Calculated properties

Crystal, Space group, Functional, Result, experiment
L12 Fe3Pt, -, PBEsol, total magnetic moment per atom 0.00 μB per atom, "Fe0.75Pt0.25 (alloy, Fm-3m): saturation moment per atom 2.2 μB (magnetization)"
Mg2AsN3, Cc, r2SCAN, density 3.86 g/cm³; E_compound − E_competing phases 29 meV atom⁻¹; atomization energy per atom 4.07 eV atom⁻¹, -